Computed values

When unstrained NpSi (Pnma) is measured, the volume is 21.18 Å³/atom (diffraction). According to DFT-PBEsol, monoclinic NpSi (space group P2$_{1}$/m) (+4.5% (100) biaxial strain) (remark: doubtful: this method may have relaxed the cell to another structure than the given one) has a volume of 19.6 Å³ per atom.
At the DFT-PBEsol level, rhombohedral Co$_{4}$Ag (space group R-3m) shows a volume of 11.8 Å³ per atom.